Relaxed structures from a DFT study of interstitial Cl in ZnS (F-43m)

They can include metastable forms and reference structures, such as a clean host or a free molecule. Learned potentials proposed many of the starting structures, and made any amorphous part.

A periodic cell (ClS27Zn27, charge -1), relaxed in r2SCAN with forces of up to 0.14 eV/Å left:
55
Lattice="-8.0852 0 8.0852 0 8.0852 8.0852 -8.0852 8.0852 0" pbc="T T T"
Zn -5.376 5.382 0.046
Zn -8.075 8.082 0.037
Zn -5.365 2.713 2.726
Zn -8.075 5.386 2.74
Zn -10.754 8.085 2.694
Zn -5.374 8.088 2.716
S -9.182 9.433 4.049
Cl -3.995 1.38 4.09
S -4.006 4.282 4.073
S -6.719 6.727 4.062
Zn -10.752 5.361 5.444
Zn -5.378 5.447 5.432
Zn -8.02 8.077 5.424
Zn -2.675 8.098 5.422
Zn -10.726 10.794 5.424
Zn -5.376 10.794 5.426
Zn -8.066 13.48 5.433
Zn -8.108 2.719 5.451
Zn -13.46 8.104 5.484
S -6.713 4.051 6.769
S -9.404 6.741 6.766
S -4.01 6.732 6.781
S -6.725 9.438 6.776
S -9.396 12.128 6.791
S -12.121 9.42 7
Zn -10.732 2.724 8.08
Zn -8.057 5.411 8.114
Zn -5.382 8.081 8.069
Zn -8.063 10.781 8.137
Zn -10.766 13.474 8.122
Zn -10.738 8.07 8.162
Zn -13.478 10.809 8.161
S -4.007 9.428 9.253
S -9.399 4.053 9.46
S -12.115 6.73 9.457
S -6.713 6.745 9.464
S -14.804 9.418 9.454
S -9.402 9.429 9.477
S -12.11 12.134 9.474
S -6.72 12.121 9.479
S -9.402 14.797 9.459
Zn -10.733 5.461 10.791
Zn -8.089 8.079 10.82
Zn -16.087 10.813 10.785
Zn -10.759 10.794 10.808
Zn -13.47 13.466 10.808
S -9.399 6.739 12.178
S -12.112 9.432 12.16
S -6.909 9.437 12.187
S -14.8 12.137 12.171
S -9.418 12.121 12.166
S -12.102 14.637 12.167
S -9.411 9.421 14.862
S -12.112 12.127 14.862
S -14.813 14.802 14.883

A periodic cell (ClS64Zn64, charge -1), relaxed in r2SCAN:
129
Lattice="-10.7802 0 10.7802 0 10.7802 10.7802 -10.7802 10.7802 0" pbc="T T T"
Zn -2.701 0.024 2.692
Zn -5.387 2.701 2.692
Zn -8.08 5.392 2.691
S -4.062 4.069 4.036
S -6.713 6.718 4.034
Cl -12.113 9.45 4.046
S -9.194 9.436 4.034
S -12.121 12.37 4.042
Zn -8.081 2.703 5.395
Zn -2.713 2.765 5.409
Zn -5.391 5.394 5.394
Zn -13.475 8.089 5.419
Zn -8.02 8.069 5.406
Zn -10.752 10.803 5.396
S -6.735 4.046 6.744
S -9.432 6.744 6.734
S -4.035 6.745 6.731
S -14.817 12.131 6.736
S -9.414 12.144 6.749
S -6.713 9.441 6.756
S -12.119 14.849 6.758
S -12.125 9.437 6.969
Zn -8.077 0.011 8.084
Zn -10.774 2.705 8.085
Zn -13.476 5.394 8.086
Zn -8.091 5.406 8.073
Zn -2.699 5.393 8.085
Zn -16.168 8.087 8.085
Zn -10.758 8.071 8.148
Zn -5.389 8.085 8.084
Zn -13.492 10.806 8.148
Zn -8.078 10.786 8.086
Zn -16.159 13.474 8.075
Zn -10.776 13.483 8.084
S -9.421 4.048 9.428
S -6.734 6.735 9.431
S -4.061 9.44 9.409
S -17.514 12.142 9.43
S -6.732 12.137 9.433
S -14.828 14.828 9.433
S -9.423 14.825 9.43
S -12.121 17.498 9.409
S -12.129 6.718 9.452
S -14.843 9.432 9.452
S -9.405 9.442 9.454
S -12.119 12.156 9.453
Zn -2.71 8.072 10.716
Zn -13.474 2.702 10.776
Zn -8.089 2.695 10.785
Zn -16.167 5.396 10.779
Zn -10.772 5.393 10.775
Zn -18.861 8.088 10.775
Zn -13.474 8.089 10.772
Zn -8.079 8.085 10.779
Zn -16.17 10.792 10.775
Zn -10.777 10.786 10.775
Zn -5.386 10.786 10.778
Zn -13.478 13.485 10.778
Zn -8.084 13.479 10.78
Zn -16.159 16.186 10.788
Zn -10.775 16.175 10.776
S -12.122 20.216 11.901
S -12.129 4.068 12.102
S -14.818 6.742 12.125
S -9.433 6.743 12.13
S -17.493 9.43 12.101
S -12.126 9.436 12.124
S -6.753 9.442 12.106
S -20.21 12.131 12.125
S -14.819 12.13 12.128
S -9.431 12.129 12.127
S -4.047 12.142 12.116
S -17.513 14.828 12.118
S -12.119 14.808 12.104
S -6.733 14.824 12.12
S -14.816 17.524 12.128
S -9.414 17.507 12.112
Zn -10.754 2.768 13.452
Zn -13.475 5.391 13.47
Zn -8.076 5.397 13.469
Zn -16.171 8.089 13.47
Zn -10.781 8.092 13.476
Zn -5.443 8.075 13.458
Zn -18.795 10.808 13.45
Zn -13.472 10.785 13.475
Zn -8.08 10.786 13.473
Zn -16.167 13.486 13.469
Zn -10.777 13.484 13.472
Zn -13.488 16.118 13.457
Zn -10.767 18.861 13.452
S -12.124 6.736 14.821
S -14.822 9.437 14.82
S -9.428 9.436 14.822
S -12.125 12.134 14.821
S -17.492 12.156 14.825
S -6.757 12.155 14.815
S -14.839 14.809 14.827
S -9.407 14.805 14.815
S -20.183 14.85 14.825
S -12.123 17.304 14.821
S -17.532 17.503 14.827
S -15.042 20.215 14.833
Zn -13.468 8.094 16.165
Zn -16.171 10.788 16.169
Zn -10.779 10.785 16.168
Zn -5.452 10.807 16.189
Zn -18.86 13.484 16.169
Zn -13.473 13.485 16.171
Zn -10.758 16.117 16.183
Zn -21.554 16.172 16.17
Zn -16.169 16.174 16.171
Zn -18.859 18.869 16.172
S -12.123 9.437 17.519
S -14.817 12.13 17.514
S -9.432 12.13 17.516
S -17.514 14.825 17.524
S -12.13 14.809 17.537
S -20.21 17.523 17.517
S -14.831 17.509 17.529
S -17.534 20.21 17.538
Zn -13.473 10.788 18.867
Zn -16.166 13.478 18.863
Zn -18.864 16.176 18.863
Zn -21.556 18.869 18.869
S -12.128 12.154 20.191
S -14.827 14.825 20.212
S -17.514 17.514 20.211
S -20.185 20.212 20.188
Zn -10.756 10.803 21.495

A periodic cell (ClS27Zn27, charge +1), relaxed in r2SCAN with forces of up to 0.16 eV/Å left:
55
Lattice="-8.0852 0 8.0852 0 8.0852 8.0852 -8.0852 8.0852 0" pbc="T T T"
Zn -5.43 5.396 0.05
Zn -2.707 2.745 0.063
Zn -8.132 10.567 2.55
Zn -2.729 0.005 2.722
Zn -5.405 2.696 2.71
Zn -2.696 5.401 2.739
Zn -5.394 8.023 2.671
S -4.062 4.052 4.045
S -6.755 6.729 4.037
S -9.434 9.416 4.052
Zn -2.739 2.691 5.349
Zn -5.411 5.399 5.39
Zn -8.091 8.067 5.394
Zn -2.826 8.232 5.48
Zn -5.28 10.688 5.564
Zn -0.505 5.838 5.874
S -6.746 4.029 6.727
S -9.429 6.709 6.738
S -4.078 6.753 6.747
S -12.121 9.379 6.69
S -6.778 9.438 6.753
S -9.489 12.082 6.764
Zn -5.391 2.655 8.001
Zn -8.075 5.381 8.08
Zn -2.707 5.417 8.063
Zn -10.781 8.068 8.067
Zn -5.401 8.13 8.08
Zn -0.072 8.116 8.114
Zn -8.087 10.794 8.125
S -14.778 9.344 9.349
S -12.044 12.051 9.304
S -12.104 6.707 9.431
S -6.723 6.755 9.395
S -9.431 9.4 9.412
S -9.475 14.825 9.447
S -9.399 4.043 9.485
S -4.054 9.44 9.454
S -6.758 12.124 9.464
Zn -5.128 5.493 10.493
Zn -8.089 8.107 10.78
Zn -10.75 10.765 10.758
Zn -8.117 13.481 10.787
S -14.339 11.603 11.742
Cl -7.466 5.136 12.053
S -12.163 9.438 12.076
S -6.759 9.424 12.134
S -9.455 12.113 12.124
S -12.158 14.785 12.127
S -9.619 6.932 12.173
Zn -5.443 8.069 13.46
Zn -8.105 10.786 13.473
Zn -10.779 13.473 13.472
S -9.468 9.485 14.862
S -12.133 12.165 14.868
S -14.852 14.874 14.913

A periodic cell (ClS27Zn27, charge +1), relaxed in r2SCAN:
55
Lattice="-8.0852 0 8.0852 0 8.0852 8.0852 -8.0852 8.0852 0" pbc="T T T"
S -4.049 4.032 4.003
S -6.733 6.745 3.993
Cl -10.351 8.802 4.236
S -8.64 10.166 4.264
Zn -5.404 5.397 5.343
Zn -2.701 8.038 5.361
Zn -5.328 10.748 5.425
Zn -8.124 13.438 5.404
Zn -7.84 8.121 5.454
Zn -2.897 2.908 5.603
S -9.406 6.798 6.642
S -6.746 4.031 6.678
S -4.045 6.691 6.724
S -12.189 9.399 6.754
S -9.44 12.128 6.832
S -6.636 9.451 6.861
Zn -5.42 2.693 8.031
Zn -8.101 5.435 7.951
Zn -5.378 8.012 8.1
Zn -10.765 8.08 8.057
Zn -8.074 10.763 8.147
Zn -10.812 13.455 8.11
Zn -5.391 13.459 8.084
S -9.475 4.103 9.28
S -14.787 9.347 9.309
S -12.112 6.719 9.397
S -6.777 6.68 9.406
S -9.437 9.396 9.435
S -4.056 9.425 9.377
S -12.16 12.069 9.421
S -9.421 14.782 9.415
S -6.719 12.118 9.457
Zn -8.003 2.778 10.316
Zn -3.082 7.679 10.437
Zn -5.52 5.248 10.709
Zn -13.446 8.077 10.742
Zn -10.775 5.387 10.75
Zn -8.097 8.047 10.772
Zn -10.789 10.749 10.774
Zn -5.398 10.736 10.777
Zn -8.092 13.443 10.79
S -9.43 6.678 12.117
S -12.132 9.395 12.12
S -6.746 9.394 12.105
S -9.447 12.103 12.106
S -12.307 14.628 12.101
S -14.876 12.005 12.174
Zn -8.09 10.763 13.433
Zn -10.765 13.471 13.449
Zn -5.443 8.049 13.46
S -9.441 9.398 14.772
S -12.114 12.138 14.808
S -14.838 14.761 14.808
Zn -8.117 8.046 16.086
Zn -10.788 10.747 16.091

A periodic cell (ClS27Zn27, atomic moments summing to 0.7 μB), relaxed in r2SCAN with forces of up to 0.13 eV/Å left:
55
Lattice="-8.0852 0 8.0852 0 8.0852 8.0852 -8.0852 8.0852 0" pbc="T T T"
Zn -2.657 0.058 2.631
Zn -5.372 2.743 2.672
Zn -0.094 2.666 2.696
S -4.021 4.056 4.039
S -6.753 6.74 4.029
S -9.49 9.375 4.052
S -7.408 11.708 4.622
Zn -5.373 0.076 5.346
Zn -2.687 2.708 5.396
Zn -5.371 5.433 5.363
Zn -8.135 8.044 5.386
Zn -5.399 10.623 5.555
S -6.734 4.075 6.688
S -9.474 6.693 6.734
S -4.022 6.788 6.701
S -12.124 9.442 6.736
S -9.412 12.132 6.747
S -6.809 9.307 6.823
Zn -2.53 5.557 7.936
Zn -5.36 2.776 8.04
Zn -7.974 0.131 8.105
Zn -10.776 2.728 8.058
Zn -13.471 5.401 8.088
Zn -8.096 5.374 8.05
Zn -10.786 8.083 8.077
Zn -5.372 8.088 8.086
Zn -8.102 10.775 8.104
S -11.89 12.196 9.12
S -9.442 4.046 9.427
S -12.129 6.738 9.436
S -6.764 6.749 9.394
S -9.454 9.423 9.433
S -4.038 9.456 9.403
S -6.748 12.141 9.42
S -9.354 14.914 9.386
S -14.745 9.537 9.484
Zn -4.978 5.762 10.335
Zn -10.767 5.413 10.783
Zn -13.454 8.099 10.805
Zn -8.075 8.135 10.772
Zn -10.833 10.821 10.761
Zn -8.1 13.504 10.753
Cl -13.278 11.996 11.56
S -9.407 6.769 12.112
S -6.732 9.48 12.098
S -9.456 12.155 12.091
S -12.067 14.949 12.09
S -12.078 9.352 12.17
Zn -8.098 10.828 13.435
Zn -10.837 13.479 13.425
Zn -10.71 8.103 13.478
Zn -8.105 5.575 13.559
S -9.389 9.465 14.825
S -12.151 12.124 14.825
S -14.763 14.901 14.836

A periodic cell (ClS27Zn27, charge +1), relaxed in HSE06 with forces of up to 0.13 eV/Å left:
55
Lattice="-8.0852 0 8.0852 0 8.0852 8.0852 -8.0852 8.0852 0" pbc="T T T"
Zn -5.392 5.378 0.026
Zn -0.16 0.01 0.162
Zn -2.624 0.243 2.624
Zn -5.405 2.726 2.725
Zn -8.049 5.338 2.71
Zn -2.704 5.388 2.709
Zn -5.421 8.061 2.713
S -4.06 4.045 4.06
S -6.753 6.701 4.058
S -9.413 9.473 4.093
Zn -2.723 2.727 5.402
Zn -10.552 5.194 5.429
Zn -5.418 5.373 5.418
Zn -0.027 5.375 5.393
Zn -8.073 8.072 5.391
Zn -2.713 8.062 5.42
Zn -5.837 0.46 5.84
S -9.431 6.717 6.724
S -6.725 9.414 6.726
S -9.417 12.087 6.746
S -6.764 4.014 6.767
S -4.056 6.702 6.754
S -12.109 9.459 6.808
Zn -2.709 5.338 8.049
Zn -10.807 2.731 8.088
Zn -8.102 5.39 8.104
Zn -10.803 8.02 8.101
Zn -5.391 8.073 8.073
Zn -8.084 10.73 8.087
Zn -13.53 10.751 8.12
S -9.445 4.039 9.448
S -6.721 6.719 9.435
S -9.414 9.345 9.412
S -4.092 9.474 9.416
S -12.068 11.979 9.367
S -6.741 12.09 9.418
S -12.152 6.714 9.457
S -14.873 9.411 9.475
S -9.529 14.73 9.531
Zn -5.427 5.195 10.549
Zn -8.085 2.733 10.81
Zn -8.1 8.024 10.802
Zn -10.77 10.656 10.771
S -11.609 14.465 11.613
S -12.139 9.376 12.14
S -6.807 9.458 12.115
S -9.365 11.981 12.072
S -14.799 12.132 12.126
S -9.45 6.718 12.155
Cl -13.084 14.654 13.08
Zn -13.464 10.763 13.464
Zn -8.12 10.752 13.533
S -12.124 12.13 14.804
S -9.471 9.41 14.875
S -15.005 14.814 15.005

A periodic cell (ClS27Zn27, net moment 1 μB), relaxed in HSE06:
55
Lattice="-8.0852 0 8.0852 0 8.0852 8.0852 -8.0852 8.0852 0" pbc="T T T"
Zn -2.674 0.045 2.676
Zn -5.366 2.73 2.677
Zn -5.558 7.923 2.7
S -9.416 9.444 4.049
S -4.027 4.051 4.05
S -6.829 6.614 4.108
S -4.633 9.008 4.708
Zn -5.349 0.054 5.404
Zn -8.043 2.684 5.404
Zn -10.768 5.444 5.38
Zn -5.389 5.351 5.433
Zn -8.105 8.082 5.409
Zn -10.758 10.804 5.394
Zn -2.696 8.052 5.477
S -6.74 9.441 6.714
S -9.394 12.216 6.655
S -6.724 4.001 6.791
S -9.437 6.737 6.768
S -4.053 6.677 6.791
S -12.082 9.455 6.768
Zn -7.937 10.949 7.917
Zn -2.627 5.453 8.049
Zn -8.065 0.034 8.073
Zn -10.778 2.715 8.071
Zn -8.077 5.392 8.091
Zn -5.392 8.102 8.07
Zn -13.42 10.776 8.149
Zn -10.761 8.121 8.153
S -9.128 9.505 9.193
S -9.437 4.049 9.434
S -12.178 6.656 9.383
S -6.727 6.749 9.423
S -4.038 9.448 9.412
S -6.698 12.176 9.417
S -12.089 12.255 9.374
S -9.397 14.85 9.435
S -14.827 9.423 9.457
Zn -10.338 11.148 10.371
Cl -11.562 9.298 10.605
Zn -8.044 8.161 10.739
Zn -8.089 2.708 10.772
Zn -10.802 5.41 10.759
Zn -5.344 5.466 10.763
Zn -8.093 13.466 10.764
S -9.473 6.842 12.057
S -6.697 9.458 12.122
S -14.838 12.211 12.065
S -12.098 14.872 12.126
S -9.399 12.133 12.162
Zn -8.103 5.518 13.373
Zn -13.559 10.971 13.494
S -9.428 9.441 14.818
S -12.1 12.158 14.796
S -14.822 14.864 14.779
Zn -13.482 13.488 16.095

A periodic cell (ClS27Zn27, charge -1), relaxed in HSE06:
55
Lattice="-8.0852 0 8.0852 0 8.0852 8.0852 -8.0852 8.0852 0" pbc="T T T"
Zn -0.013 0.026 0.013
Zn -2.699 2.697 0.051
Zn -5.426 5.422 0.061
Zn -2.687 0.06 2.69
Zn -5.407 2.706 2.707
Zn -0.05 2.695 2.702
Zn -8.052 5.423 2.689
Zn -2.705 5.407 2.707
Zn -5.418 8.061 2.697
S -4.053 4.047 4.058
S -6.751 6.748 4.068
S -9.442 9.438 4.068
Zn -5.422 0.059 5.425
Zn -8.062 2.697 5.414
Zn -2.705 2.706 5.41
Zn -10.789 5.426 5.404
Zn -5.404 5.404 5.407
Zn -0.059 5.421 5.429
Zn -8.101 8.094 5.406
Zn -2.695 8.063 5.417
Zn -5.431 10.791 5.431
S -6.753 4.056 6.755
S -9.437 6.746 6.762
S -4.062 6.749 6.755
S -12.13 9.436 6.759
S -6.763 9.418 6.77
S -9.441 12.125 6.761
Zn -5.414 2.695 8.062
Zn -8.098 5.398 8.102
Zn -2.686 5.424 8.055
Zn -10.793 8.092 8.099
Zn -5.402 8.092 8.106
Zn -8.099 10.787 8.102
S -12.124 12.135 9.244
S -9.443 4.054 9.448
S -12.134 6.748 9.447
S -6.756 6.744 9.446
S -14.835 9.442 9.449
S -9.432 9.42 9.438
S -4.063 9.438 9.445
S -6.756 12.124 9.445
S -9.437 14.837 9.442
Zn -5.398 5.422 10.791
Zn -8.096 8.092 10.797
Zn -10.776 10.786 10.773
S -9.444 6.747 12.138
S -12.145 9.246 12.145
S -6.754 9.437 12.135
Cl -12.142 12.141 12.144
S -9.244 12.139 12.128
S -12.137 15.044 12.145
S -15.038 12.137 12.16
S -9.446 9.444 14.837
S -14.841 14.838 14.845
S -12.156 12.139 15.041

A periodic cell (ClS27Zn27, charge +1), relaxed in DD-RSH-CAM:
55
Lattice="-8.0852 0 8.0852 0 8.0852 8.0852 -8.0852 8.0852 0" pbc="T T T"
Zn -2.719 2.729 0.009
Zn -0.17 0.015 0.171
Zn -2.622 0.259 2.622
Zn -5.41 2.732 2.719
Zn -0.006 2.728 2.721
Zn -2.714 5.388 2.714
Zn -5.412 8.057 2.717
S -4.062 4.04 4.065
S -6.759 6.702 4.054
S -9.413 9.478 4.101
Zn -2.719 2.73 5.412
Zn -10.554 5.193 5.422
Zn -5.414 5.378 5.415
Zn -8.075 8.07 5.394
Zn -2.716 8.057 5.413
Zn -5.381 10.764 5.381
Zn -8.096 13.461 5.392
Zn -5.85 0.449 5.85
S -9.436 6.715 6.723
S -6.727 9.414 6.728
S -9.411 12.1 6.747
S -6.757 4.016 6.76
S -4.051 6.701 6.76
S -12.111 9.455 6.797
Zn -8.099 5.389 8.101
Zn -10.803 8.022 8.097
Zn -5.393 8.07 8.074
Zn -13.531 10.745 8.118
Zn -8.087 10.732 8.086
Zn -10.791 13.422 8.057
Zn -5.389 13.458 8.098
S -12.153 6.713 9.447
S -6.72 6.716 9.438
S -9.406 9.34 9.409
S -4.1 9.478 9.415
S -12.071 11.972 9.364
S -6.747 12.099 9.412
S -9.448 4.049 9.452
S -14.866 9.407 9.482
S -9.536 14.737 9.538
Zn -5.421 5.194 10.555
Zn -8.094 8.022 10.806
Zn -10.764 10.652 10.765
Zn -8.057 13.422 10.793
S -11.619 14.479 11.623
S -12.137 9.389 12.14
S -6.796 9.459 12.112
S -9.361 11.971 12.073
S -14.798 12.129 12.117
S -9.445 6.712 12.154
Cl -13.078 14.651 13.076
Zn -8.117 10.746 13.534
S -12.114 12.127 14.8
S -9.482 9.409 14.87
S -15.013 14.815 15.019

A periodic cell (ClS27Zn27, net moment 1 μB), relaxed in DD-RSH-CAM:
55
Lattice="-8.0852 0 8.0852 0 8.0852 8.0852 -8.0852 8.0852 0" pbc="T T T"
Zn -2.675 0.045 2.676
Zn -5.365 2.728 2.678
Zn -5.551 7.917 2.7
S -9.415 9.445 4.05
S -4.027 4.05 4.052
S -6.832 6.611 4.113
S -4.639 9.008 4.704
Zn -8.04 2.683 5.407
Zn -5.388 5.347 5.435
Zn -10.764 5.447 5.382
Zn -13.43 8.141 5.407
Zn -8.105 8.082 5.412
Zn -10.759 10.799 5.397
Zn -2.694 8.051 5.472
S -9.396 12.222 6.649
S -6.733 9.446 6.705
S -6.72 3.999 6.798
S -9.44 6.743 6.775
S -4.053 6.679 6.79
S -12.078 9.454 6.776
Zn -7.932 10.957 7.908
Zn -8.065 0.032 8.073
Zn -10.778 2.714 8.069
Zn -8.077 5.392 8.092
Zn -2.627 5.453 8.05
Zn -5.393 8.104 8.067
Zn -10.762 8.121 8.172
Zn -13.417 10.771 8.159
S -9.118 9.506 9.185
S -9.439 4.047 9.433
S -12.183 6.648 9.38
S -6.726 6.752 9.42
S -4.039 9.449 9.411
S -6.7 12.178 9.422
S -12.088 12.256 9.378
S -9.397 14.85 9.439
S -14.826 9.419 9.461
Zn -10.335 11.137 10.367
Cl -11.565 9.29 10.604
Zn -8.042 8.163 10.738
Zn -8.09 2.705 10.771
Zn -10.803 5.405 10.758
Zn -5.342 5.47 10.761
Zn -8.098 13.461 10.772
S -9.477 6.847 12.047
S -6.696 9.458 12.124
S -14.843 12.219 12.056
S -12.097 14.875 12.128
S -9.406 12.127 12.169
Zn -8.108 5.523 13.365
Zn -13.561 10.983 13.487
S -9.427 9.441 14.816
S -12.097 12.159 14.793
S -14.825 14.865 14.774
Zn -13.489 13.484 16.088

A periodic cell (ClS27Zn27, charge -1), relaxed in DD-RSH-CAM:
55
Lattice="-8.0852 0 8.0852 0 8.0852 8.0852 -8.0852 8.0852 0" pbc="T T T"
Zn -0.013 0.026 0.013
Zn -2.698 2.696 0.051
Zn -5.428 5.424 0.062
Zn -2.686 0.059 2.689
Zn -5.406 2.706 2.707
Zn -0.05 2.693 2.701
Zn -8.052 5.425 2.687
Zn -2.706 5.405 2.707
Zn -5.42 8.06 2.695
S -4.053 4.048 4.058
S -6.751 6.749 4.07
S -9.442 9.438 4.069
Zn -5.423 0.058 5.426
Zn -8.062 2.695 5.415
Zn -2.705 2.705 5.41
Zn -10.792 5.419 5.402
Zn -5.403 5.403 5.407
Zn -0.059 5.423 5.431
Zn -8.101 8.093 5.407
Zn -2.693 8.062 5.419
Zn -5.425 10.792 5.425
S -6.753 4.058 6.755
S -9.438 6.745 6.76
S -4.064 6.75 6.754
S -12.129 9.437 6.76
S -6.761 9.42 6.768
S -9.441 12.124 6.761
Zn -5.415 2.693 8.062
Zn -8.098 5.399 8.102
Zn -2.684 5.425 8.055
Zn -10.791 8.092 8.099
Zn -5.404 8.091 8.106
Zn -8.099 10.785 8.102
S -12.125 12.136 9.246
S -9.443 4.056 9.448
S -12.133 6.75 9.447
S -6.754 6.743 9.447
S -14.835 9.444 9.448
S -9.434 9.423 9.44
S -4.064 9.439 9.444
S -6.756 12.124 9.444
S -9.437 14.84 9.441
Zn -5.396 5.415 10.795
Zn -8.096 8.092 10.796
Zn -10.781 10.787 10.779
S -9.444 6.748 12.136
S -12.145 9.247 12.145
S -6.754 9.438 12.133
Cl -12.142 12.139 12.145
S -9.245 12.141 12.128
S -12.137 15.042 12.145
S -15.036 12.139 12.159
S -9.446 9.446 14.837
S -14.842 14.84 14.846
S -12.156 12.141 15.039

A periodic cell (ClS27Zn27, charge -1), relaxed in HSE06:
55
Lattice="-8.0852 0 8.0852 0 8.0852 8.0852 -8.0852 8.0852 0" pbc="T T T"
Zn -2.707 2.712 0.01
Zn -2.707 0.011 2.711
Zn -5.407 2.709 2.708
Zn -0.061 2.727 2.731
Zn -2.697 5.366 2.723
Zn -5.431 8.096 2.736
S -4.068 4.053 4.056
S -6.77 6.722 4.068
S -9.445 9.429 4.061
Zn -8.102 2.703 5.403
Zn -2.689 2.728 5.357
Zn -10.797 5.397 5.401
Zn -5.406 5.399 5.406
Zn -0.013 5.416 5.403
Zn -8.102 8.092 5.404
Zn -2.702 8.085 5.44
Zn -5.429 10.811 5.449
S -12.128 9.444 6.549
S -6.762 4.051 6.742
S -9.438 6.725 6.737
S -4.068 6.742 6.747
S -6.761 9.43 6.746
S -9.442 12.142 6.742
Zn -5.404 2.731 8.094
Zn -8.099 5.397 8.098
Zn -2.69 5.45 8.077
Zn -10.773 8.091 8.081
Zn -5.41 8.096 8.095
Zn -0.051 8.087 8.089
Zn -8.055 10.814 8.076
Zn -5.417 13.454 8.085
S -9.447 4.053 9.439
S -12.145 6.551 9.45
S -6.759 6.741 9.435
Cl -12.144 9.445 9.447
S -9.244 9.44 9.429
S -4.058 9.437 9.443
S -12.145 12.349 9.442
S -15.041 9.444 9.461
S -6.755 12.139 9.453
S -9.445 14.829 9.453
Zn -5.425 5.449 10.812
Zn -8.062 8.085 10.804
Zn -10.791 10.812 10.788
Zn -8.106 13.482 10.792
S -9.449 6.747 12.139
S -6.755 9.446 12.143
S -14.845 12.143 12.146
S -9.446 12.134 12.146
S -12.135 14.827 12.144
S -12.16 9.442 12.343
Zn -5.414 8.087 13.452
S -9.448 9.444 14.833
S -12.138 12.137 14.834
S -14.837 14.834 14.836

A periodic cell (ClS27Zn27, charge -1), relaxed in DD-RSH-CAM:
55
Lattice="-8.0852 0 8.0852 0 8.0852 8.0852 -8.0852 8.0852 0" pbc="T T T"
Zn -2.706 2.71 0.012
Zn -2.705 0.01 2.715
Zn -5.403 2.708 2.712
Zn -0.059 2.728 2.735
Zn -8.101 5.398 2.712
Zn -2.693 5.367 2.724
Zn -5.425 8.097 2.73
S -4.064 4.055 4.059
S -6.761 6.725 4.072
S -9.441 9.429 4.066
Zn -8.098 2.704 5.407
Zn -2.684 2.73 5.36
Zn -10.791 5.397 5.404
Zn -5.404 5.396 5.411
Zn -0.013 5.417 5.403
Zn -8.099 8.09 5.407
Zn -2.698 8.086 5.441
Zn -5.428 10.814 5.452
S -12.125 9.441 6.551
S -9.434 6.728 6.745
S -4.064 6.744 6.749
S -6.756 9.429 6.749
S -9.437 12.145 6.746
S -6.754 4.048 6.752
Zn -5.396 2.72 8.1
Zn -8.096 5.397 8.101
Zn -2.686 5.449 8.079
Zn -10.781 8.092 8.084
Zn -5.406 8.096 8.097
Zn -0.05 8.084 8.091
Zn -8.052 10.815 8.077
Zn -5.42 13.45 8.085
S -9.444 4.053 9.441
S -12.145 6.552 9.45
S -6.754 6.743 9.438
Cl -12.142 9.444 9.45
S -9.245 9.446 9.433
S -4.053 9.438 9.448
S -12.137 12.347 9.45
S -15.036 9.444 9.464
S -6.751 12.139 9.46
S -9.442 14.828 9.459
Zn -5.423 5.448 10.817
Zn -8.062 8.085 10.805
Zn -10.792 10.809 10.792
S -9.446 6.751 12.142
S -6.753 9.448 12.146
S -12.129 14.827 12.15
S -14.842 12.145 12.15
S -9.438 12.135 12.15
S -12.156 9.446 12.344
Zn -5.415 8.083 13.452
S -9.443 9.446 14.838
S -12.133 12.14 14.838
S -14.835 14.834 14.838

A periodic cell (ClS27Zn27, atomic moments summing to 0.7 μB), relaxed in r2SCAN with forces of up to 0.13 eV/Å left:
55
Lattice="-8.0852 0 8.0852 0 8.0852 8.0852 -8.0852 8.0852 0" pbc="T T T"
Zn -0.166 0.168 0.149
Zn -2.676 0.186 2.61
Zn -0.07 2.713 2.693
Zn -5.407 2.77 2.737
Zn -5.411 8.129 2.721
S -6.759 6.752 4.047
S -4.047 4.09 4.073
S -9.459 9.464 4.06
Zn -2.707 2.745 5.398
Zn -10.687 5.359 5.388
Zn -5.41 5.438 5.412
Zn -8.099 8.108 5.386
Zn -8.123 2.753 5.455
Zn -5.804 0.371 5.835
S -9.424 6.742 6.744
S -6.735 9.433 6.735
S -9.41 12.118 6.737
S -6.741 4.066 6.769
S -4.031 6.75 6.751
S -12.102 9.442 6.776
Zn -5.408 2.696 8.084
Zn -10.89 2.827 8.065
Zn -8.091 5.423 8.11
Zn -2.679 5.384 8.065
Zn -13.505 5.47 8.129
Zn -10.77 8.07 8.12
Zn -5.396 8.095 8.081
Zn -8.081 10.778 8.092
S -12.057 12.002 9.35
S -9.474 4.075 9.433
S -6.715 6.733 9.431
S -9.389 9.387 9.438
S -4.101 9.511 9.418
S -6.741 12.137 9.435
S -9.452 14.827 9.424
S -12.131 6.77 9.483
S -14.843 9.483 9.47
Zn -5.381 5.235 10.615
Zn -10.768 5.437 10.82
Zn -8.029 8.088 10.831
Zn -10.731 10.739 10.784
Zn -8.094 13.489 10.773
S -11.457 14.406 11.55
S -12.112 9.435 12.142
S -14.872 12.051 12.086
S -9.374 12.069 12.118
S -9.409 6.763 12.165
S -6.797 9.56 12.165
Cl -13.675 14.687 12.698
Zn -13.498 10.794 13.448
Zn -10.766 8.113 13.501
Zn -16.119 13.518 13.495
S -12.204 12.23 14.773
S -9.512 9.524 14.871
S -15.06 14.892 15.138
